Simulation summary

At the DFT-PBEsol level, SnHfZn2O6 in R3 (biaxially strained by +0.8% in the (11-20) plane) shows an a-axis lattice constant of 5.295 Å, a unit-cell edge length c of 14.29 Å, a density ρ of 7.578 g/cc, a mean NN distance of 2.001 Å, a minimum distance from Zn to its nearest neighbors of 1.978 Å and a d_max from Zn to its first coordination shell of 2.008 Å. At the DFT-PBEsol level, ordered In0.5Al0.5Sb in Cm (biaxially strained by +0.75% in the (010) plane) shows an a-axis lattice constant of 16.75 Å, a cell length b of 4.450 Å, a unit-cell edge length c of 10.75 Å, a density ρ of 4.979 g/cc, a mean NN distance of 2.715 Å and a minimum distance from Al to its nearest neighbors of 2.658 Å. According to DFT-PBEsol, AgCsO in I4/mmm (under 2 GPa) has an a-axis lattice constant of 9.853 Å, a unit-cell edge length c of 6.002 Å, a density ρ of 5.854 g/cc, a mean NN distance of 2.305 Å, a minimum distance from Cs to its nearest neighbors of 2.864 Å and a d_max from Cs to its first coordination shell of 3.002 Å. Measurements on AgCsO (I4/mmm) at ambient pressure find a = 10.243, c = 6.168 Å. Measurements on AgCsO (KAgO type, I-4) at ambient pressure find a density of 5.26 g/cm³ (X-ray density). According to DFT-PBEsol, Sn11Ga in Cm (biaxially strained by -1.6% in the (001) plane) has an a-axis lattice constant of 17.90 Å, a cell length b of 5.515 Å, a unit-cell edge length c of 6.331 Å, a density ρ of 7.406 g/cc, a mean NN distance of 2.937 Å and a minimum distance from Ga to its nearest neighbors of 2.794 Å. At the DFT-PBE level, ZnSiPBi in R3m shows an a-axis lattice constant of 4.062 Å, a unit-cell edge length c of 21.12 Å, a density ρ of 5.502 g/cc, a mean NN distance of 2.456 Å, a minimum distance from P to its nearest neighbors of 2.347 Å and a d_max from P to its first coordination shell of 2.440 Å. At the PBE+D3(BJ) level, Mo3NbS7Se in P3m1 (under 2 GPa) shows an a-axis lattice constant of 3.182 Å, a unit-cell edge length c of 23.58 Å, a density ρ of 5.492 g/cc, a mean NN distance of 2.418 Å, a minimum distance from Se to its nearest neighbors of 2.518 Å and a d_max from Se to its first coordination shell of 2.518 Å. At the DFT-PBE level, TiPbO2S in P4mm (under 20 GPa) shows an a-axis lattice constant of 3.829 Å, a unit-cell edge length c of 4.783 Å, a density ρ of 7.558 g/cc, a mean NN distance of 2.123 Å, a minimum distance from Pb to its nearest neighbors of 2.597 Å and a d_max from Pb to its first coordination shell of 2.597 Å. At the DFT-PBE level, Ta3Ru2Rh2Co5 in Pmm2 shows an a-axis lattice constant of 3.764 Å, a cell length b of 3.770 Å, a unit-cell edge length c of 11.25 Å, a density ρ of 12.95 g/cc, a mean NN distance of 2.640 Å and a minimum distance from Rh to its nearest neighbors of 2.642 Å. According to DFT-PBE, ordered In0.75Al0.25P0.5As0.5 in Pmm2 (biaxially strained by +3% in the (001) plane) has an a-axis lattice constant of 4.324 Å, a cell length b of 4.340 Å, a unit-cell edge length c of 11.54 Å, a density ρ of 4.472 g/cc, a mean NN distance of 2.572 Å and a minimum distance from In to its nearest neighbors of 2.606 Å. At the DFT-PBEsol level, WVN2 in Amm2 (+3% uniaxial deformation along [001]) shows an a-axis lattice constant of 2.788 Å, a cell length b of 5.443 Å, a unit-cell edge length c of 9.970 Å, a density ρ of 11.54 g/cc, a mean NN distance of 2.114 Å and a minimum distance from N to its nearest neighbors of 2.102 Å. At the DFT-r2SCAN level, AlGaZnO4 in Imma shows an a-axis lattice constant of 5.765 Å, a cell length b of 5.845 Å, a unit-cell edge length c of 8.232 Å, a density ρ of 5.414 g/cc, a mean NN distance of 1.933 Å and a minimum distance from O to its nearest neighbors of 1.912 Å. According to DFT-PBEsol, ordered W0.5Mo0.5O3 in Pmm2 has an a-axis lattice constant of 3.770 Å, a cell length b of 7.498 Å, a unit-cell edge length c of 3.945 Å, a density ρ of 5.597 g/cc and a mean NN distance of 1.820 Å. According to DFT-PBE, ZnMg2O3 in C2/m (biaxially strained by -1% in the (010) plane) has an a-axis lattice constant of 5.192 Å, a cell length b of 9.131 Å, a unit-cell edge length c of 5.183 Å, a density ρ of 4.647 g/cc, a mean NN distance of 2.107 Å and a minimum distance from Zn to its nearest neighbors of 2.148 Å. At the DFT-PBE level, β-TeO3 shows an a-axis lattice constant of 5.050 Å, a unit-cell edge length c of 13.23 Å and a density ρ of 5.988 g/cc. Experimentally, TeO3 (R-3c) has a = 4.9, c = 13.02 Å (powder X-ray diffraction) and a density of 5.08 g/cm³ (288 to 298 K). According to DFT-r2SCAN, MoNbGe2Si2 in Pm has an a-axis lattice constant of 6.300 Å, a cell length b of 3.391 Å, a unit-cell edge length c of 8.717 Å, a density ρ of 6.960 g/cc, a mean NN distance of 2.558 Å and a β angle of the conventional unit cell of 90.06 degrees. At the rev-vdW-DF2 level, TiMoTe4 in C2/m (+2% uniaxial strain along [010]) shows an a-axis lattice constant of 27.92 Å, a cell length b of 3.666 Å, a unit-cell edge length c of 6.301 Å, a density ρ of 6.909 g/cc, a mean NN distance of 2.753 Å and a minimum distance from Ti to its nearest neighbors of 2.763 Å. According to DFT-PBEsol, CuPt-ordered GaP0.5As0.5 in R3m (biaxially strained by -0.75% in the (11-20) plane) has an a-axis lattice constant of 3.904 Å, a unit-cell edge length c of 19.08 Å, a density ρ of 4.824 g/cc, a mean NN distance of 2.367 Å, a minimum distance from As to its nearest neighbors of 2.408 Å and a d_max from As to its first coordination shell of 2.434 Å. According to DFT-PBEsol, FeHfSe in F-43m (+2.4% uniaxial deformation along [111]) has an a-axis lattice constant of 5.756 Å, a density ρ of 10.92 g/cc, a mean NN distance of 2.475 Å, a minimum distance from Se to its nearest neighbors of 2.472 Å, a d_max from Se to its first coordination shell of 2.553 Å and an average strain perpendicular to the loading direction of -0.748 %. According to DFT-PBE, HfGe2SiO8 in P3 has an a-axis lattice constant of 5.402 Å, a unit-cell edge length c of 9.458 Å, a density ρ of 3.333 g/cc, a mean NN distance of 1.716 Å, a minimum distance from Ge to its nearest neighbors of 1.735 Å and a d_max from Ge to its first coordination shell of 1.770 Å. According to DFT-PBE, ordered Cd0.5Zn0.5Se0.5Te0.5 in Pm (biaxially strained by -2% in the (001) plane) has an a-axis lattice constant of 6.989 Å, a cell length b of 4.272 Å, a unit-cell edge length c of 7.746 Å, a density ρ of 5.521 g/cc, a mean NN distance of 2.579 Å and a minimum distance from Se to its nearest neighbors of 2.476 Å. According to DFT-PBE, ZrTaSiPt in Pmmm (under 12 GPa) has an a-axis lattice constant of 3.996 Å, a cell length b of 4.014 Å, a unit-cell edge length c of 8.012 Å, a density ρ of 12.80 g/cc, a mean NN distance of 2.829 Å and a mean bond length between the Pt site and its 12 nearest neighbours of 2.832 Å. At the DFT-PBEsol level, Al4Cu3Ni in P4/mmm (biaxially strained by +1.5% in the (110) plane) shows an a-axis lattice constant of 2.942 Å, a unit-cell edge length c of 11.85 Å, a density ρ of 5.789 g/cc, a mean NN distance of 2.517 Å, a minimum distance from Al to its nearest neighbors of 2.477 Å and a d_max from Al to its first coordination shell of 3.027 Å. According to r²SCAN+D3(BJ), Sn2SSe3 in P-3m1 (at 0.5 GPa) has an a-axis lattice constant of 3.777 Å, a unit-cell edge length c of 24.26 Å, a density ρ of 5.612 g/cc, a mean NN distance of 2.666 Å, a minimum distance from S to its nearest neighbors of 2.605 Å and a d_max from S to its first coordination shell of 2.605 Å. According to DFT-PBE, NbVO4 in Pmmm (biaxially strained by +0.5% in the (001) plane) has an a-axis lattice constant of 2.991 Å, a cell length b of 6.723 Å, a unit-cell edge length c of 6.715 Å, a density ρ of 5.112 g/cc, a mean NN distance of 1.997 Å and a minimum distance from O to its nearest neighbors of 1.989 Å. According to rev-vdW-DF2, TiSeTe in P-6m2 (biaxially strained by +3% in the (0001) plane) has an a-axis lattice constant of 3.690 Å, a unit-cell edge length c of 12.87 Å, a density ρ of 5.569 g/cc, a mean NN distance of 2.709 Å, a minimum distance from Ti to its nearest neighbors of 2.638 Å and a d_max from Ti to its first coordination shell of 2.780 Å. In experiments on unstrained TiSeTe (CdI2 type, P-3m1), the density is 5.79 g/cm³ (X-ray diffraction). According to r²SCAN+rVV10, Cr2OSI2 in Pmm2 (under 3 GPa) has an a-axis lattice constant of 3.521 Å, a cell length b of 4.375 Å, a unit-cell edge length c of 8.380 Å, a density ρ of 5.220 g/cc, a mean NN distance of 2.344 Å and a minimum distance from Cr to its nearest neighbors of 2.145 Å. According to DFT-PBE, an ultrathin sheet of Ga6Te3Se2S has an a-axis lattice constant of 3.962 Å, a cell length b of 23.11 Å, a mean NN distance of 2.503 Å, a thickness excluding van der Waals radii of 5.203 Å, a minimum distance from Se to its nearest neighbors of 2.489 Å and a d_max from Se to its first coordination shell of 2.541 Å. At the DFT-PBE level, YRbS2 in R-3m (biaxially strained by +2% in the (11-20) plane) shows an a-axis lattice constant of 4.131 Å, a unit-cell edge length c of 23.49 Å, a density ρ of 3.475 g/cc, a mean NN distance of 2.931 Å, a minimum distance from S to its nearest neighbors of 2.781 Å and a d_max from S to its first coordination shell of 2.817 Å. As measured, unstrained YRbS2 (R-3m) has a = 4.044, c = 22.827 Å (302 K, diffraction). According to DFT-PBEsol, 2H-SiC in P63mc (biaxially strained by +0.75% in the (0001) plane) has an a-axis lattice constant of 3.099 Å, a unit-cell edge length c of 5.039 Å, a density ρ of 3.178 g/cc, a mean NN distance of 1.894 Å, a minimum distance from C to its nearest neighbors of 1.894 Å and a d_max from C to its first coordination shell of 1.899 Å. Experiment gives unstrained SiC (2H wurtzite, P63mc) a density of 3.2 g/cm³ (single crystal, X-ray density, X-ray diffraction). Experiment gives unstrained SiC (2H, P63mc) a = 3.08 Å (approximate value). According to PBE+D3(BJ), PtSeTe in P3m1 has an a-axis lattice constant of 3.923 Å, a unit-cell edge length c of 4.910 Å, a density ρ of 10.19 g/cc and a mean NN distance of 2.611 Å. According to DFT-PBEsol, Ti2Si3C5 in P3m1 (+1% uniaxial deformation along [0001]) has an a-axis lattice constant of 3.161 Å, a unit-cell edge length c of 13.15 Å, a density ρ of 3.505 g/cc, a mean NN distance of 1.925 Å, a minimum distance from Si to its nearest neighbors of 1.873 Å and a d_max from Si to its first coordination shell of 1.926 Å. According to DFT-PBEsol, NbTaO5 in Pmn21 (biaxially strained by +1.5% in the (001) plane) has an a-axis lattice constant of 3.891 Å, a cell length b of 3.959 Å, a unit-cell edge length c of 12.79 Å, a density ρ of 5.961 g/cc, a mean NN distance of 1.880 Å and a minimum distance from O to its nearest neighbors of 1.788 Å.